Simulation summary

Crystal & Symmetry & System & measured & Theory & Remark & Result \\
\hline
RhFeSrP2 & I-4m2 & - & - & DFT-PBEsol & - & B_0 97 GPa \\
tetragonal lanthanum vanadate & I4_1/amd & - & LaVO4 (monoclinic monazite, P21/c): band gap = 3.4 eV (powder, 300 K, diffuse reflectance) & SOGGA11-X & - & theoretical band gap 6.76 eV \\
ZnPtRhHf & I-4m2 & - & - & DFT-HSE06 & - & E_form -1.06 eV/atom \\
Bi2Pb2STe4 & R3m & - & - & rVV10 & - & volume per atom 35.0 Å3/atom \\
BeGeN2 & I-42d & +2.4% biaxial strain in the (001) plane, other dimensions held & - & PET-OMat-S (machine-learned potential) & - & strain-induced change in total energy 14.10 meV atom⁻¹; mean biaxial stress (tension positive) 9.520 GPa \\
PbTlKI4 & Cm & - & - & DFT-r2SCAN & - & volume per atom 43.9 Å3/atom \\
Sn4Ge7Si & P3m1 & -2% biaxial strain in the (0001) plane & - & BLYP & - & density of states within about 0.4 eV of the Fermi energy 0.207 states/eV per atom; mean biaxial stress (tension positive) -1.997 GPa \\
Na3Ba2CaP2Bi & Amm2 & - & - & DFT-r2SCAN & - & effective mass of electrons 0.41 m_e \\
PbLi2GeSe4 & I-42m & - & - & DFT-r2SCAN & - & hole effective mass (harmonic mean over directions) 0.580 m_e \\
PdNiLaAs2 & I-4m2 & +1.5% biaxial strain in the (110) plane, other dimensions held & - & DFT (LDA) & - & density of states within about 0.2 eV of the Fermi energy 0.423 states/eV per atom \\
MgNaBO3 & P-1 & - & - & DFT-PBEsol & without LO-TO splitting & ω_max(Γ) 1279 cm^-1 \\
PdPtSr2 & Fm-3m & on the lattice of Ca2PtPd & - & DFT-HSE06 & - & density of states within about 0.2 eV of the Fermi energy 0.063 states/eV per atom \\